First-principles data

DFT (PBEsol) gives VMn2Sn (Ama2) (remark: doubtful) a calculated energy gap of 0.0 eV.
LAK predicts that Mn2Sb (P4/nmm) (spins ferromagnetic) has a calculated energy gap of 0.0 eV.
DFT-LDA predicts that Sc2Sb2S3Te3 (Cm) has a calculated energy gap of 0.6 eV.
r2SCAN meta-GGA gives Si2O3H2 (R-3) (+2.4% uniaxial strain along [0001], other dimensions held) a calculated energy gap of 7.0 eV.
PBE0@PBE predicts that ordered In0.5Al0.5Sb (R3m) (-3% uniaxial strain along [0001], other dimensions held) has a calculated energy gap of 1.5 eV.
HSE06 hybrid DFT predicts that anatase TiO2 (I41/amd) (-1% biaxial strain in the (110) plane) has a calculated energy gap of 3.5 eV. When unstrained TiO2 (anatase, I41/amd) is measured, the band gap is 3.2 eV (bulk).
AM05 gives Cs2SrV4O12 (P4/mmm) (+3% uniaxial strain along [001]) a calculated energy gap of 2.6 eV.
HSE06 hybrid DFT gives MgSeO4 (Cmcm) (on the lattice of MnSeO4) a calculated energy gap of 5.1 eV.
HSE06@PBE gives AgYSe2 (P3m1) (on the lattice of AgBiSe2) a calculated energy gap of 2.0 eV.
HSE06@PBE gives GaAlN2 (Pmc21) (on the lattice of InAlN2) a calculated energy gap of 3.0 eV.
DFT (PBEsol) gives TiMo2 (Fmmm) (+1.5% biaxial strain in the (010) plane, other dimensions held) a calculated energy gap of 0.0 eV.
DFT (PBEsol) gives ScTaAlAs (Pmmn) a calculated energy gap of 0.0 eV.
DFT-LDA gives ordered Zr0.5Ti0.5O2 (I-4m2) a calculated energy gap of 2.1 eV. In the lab, Zr0.5Ti0.5O2 (alloy, Pbcn) shows a band gap of 3.65 eV (diffuse reflectance at room temperature).
HSE06 hybrid DFT predicts that ordered Mg0.5Cd0.5S0.5Te0.5 (P3m1) (+3% biaxial strain in the (0001) plane, other dimensions held) has a calculated energy gap of 1.5 eV.
r2SCAN+rVV10 gives PbGeF8 (C2/m) a calculated energy gap of 2.7 eV.
DFT (PBE) predicts that ordered Cd0.125Zn0.875S (P3m1) (+3.6% shear strain between [0001] and [1-100]) has a calculated energy gap of 1.6 eV.